Calculated properties

Within r2SCAN meta-GGA, rutile FeF2 (P42/mnm) (-1% biaxial strain in the (001) plane) is found to have a largest spin moment on one atom of 3.682 μB, an energy relative to the unstrained cell of 1.271 meV/atom and a mean in-plane stress, positive in tension of -1.365 GPa. Experimentally, unstrained FeF2 (rutile, P42/mnm) has an ordered moment of 4.05 μB (powder, for Fe, neutron diffraction). D03 Fe3Ga (Fm-3m) was studied in DFT (PBE), where its largest spin moment on one atom equals 2.392 μB. When it is measured, the ordered moment is 2.5 μB (for Fe). NiAlF5 (No. 12) (+1.6% biaxial (001) strain at constant perpendicular cell length) was studied in r2SCAN meta-GGA, where its largest spin moment on one atom equals 1.804 μB. GdHf2SiC (No. 63) was studied in PBE+U, where its largest spin moment on one atom equals 6.930 μB. Within PBE+U, SrFe4O7 (No. 15) is found to have a largest spin moment on one atom of 4.170 μB. KMnS2 (C2/c) was studied in DFT (PBEsol), where its largest spin moment on one atom equals 1.682 μB. A freestanding sheet of CoCl2 (+3.6% in-plane biaxial strain) was studied in RPBE, where its largest spin moment on one atom equals 2.504 μB, its energy relative to the unstrained cell equals 13.23 meV/atom and its mean in-plane stress, positive in tension equals 1.521 N/m. Within DFT (PBE), PtNiAu2 (P2/m) (on the lattice of PtPdAu2) is found to have a largest spin moment on one atom of 0.640 μB. Within DFT (PBE), LiNbO3-type NiTiO3 (biaxial ε∥ = -1%, (0001) plane) is found to have a largest spin moment on one atom of 1.415 μB, an energy relative to the unstrained cell of 2.028 meV/atom and a mean in-plane stress, positive in tension of -2.956 GPa. In experiments on unstrained NiTiO3 (trigonal, R-3), the ordered moment is 2.2 μB (for Ni, 4.2 K). Li4RuCo3O8 (No. 166) was studied in PBE+U, where its largest spin moment on one atom equals 2.630 μB. Within DFT-LDA, BeMnPCl (Cm) is found to have a largest spin moment on one atom of 4.060 μB. Na2MnC2O6 (No. 14) was studied in r2SCAN meta-GGA, where its largest spin moment on one atom equals 4.560 μB. zircon-type CeVO4 (biaxial ε∥ = +1.6%, (100) plane) was studied in r2SCAN meta-GGA, where its largest spin moment on one atom equals 0.841 μB, its energy relative to the unstrained cell equals 4.848 meV/atom and its mean in-plane stress, positive in tension equals 3.697 GPa. Within r2SCAN meta-GGA, MnSb2F8 (No. 14) is found to have a largest spin moment on one atom of 4.630 μB. GdAlO3 (No. 156) was studied in DFT-LDA, where its largest spin moment on one atom equals 6.853 μB. Experiment gives GdAlO3 (Pnma) an ordered moment of 6.1 μB (for Gd, below 0.83 of the Néel temperature, neutron diffraction). Within DFT (PBE), TiV4CuBi2 (No. 140) is found to have a largest spin moment on one atom of 1.130 μB.